We ran PBEsol on Ni2Si (dinickel silicide) (P4/nmm) and found that its formation energy is -0.55 eV per atom. When Ni2Si (Pnma) is measured, the formation enthalpy is -141 kJ/mol (thermochemical value of Oelsen and Samson-Himmelstjerna).
When ordered Cd0.25Zn0.75Se (Pm) is calculated with r2SCAN, the static dielectric constant ε0 is 9.5.